Calculated properties

Al₄CoCuNi₂ (Pmmm) was studied in DFT (PBEsol) (remark: without LO-TO splitting), where its highest zone-center phonon equals 373 cm⁻¹. Within HSEsol, NiSi (nickel monosilicide) (P2₁3) (in the NiGe lattice) (remark: without LO-TO splitting) is found to have a highest zone-center phonon of 339 cm⁻¹. In experiments on NiSi (Pnma), the highest zone-centre phonon is 398 cm⁻¹ (film, Raman scattering at room temperature).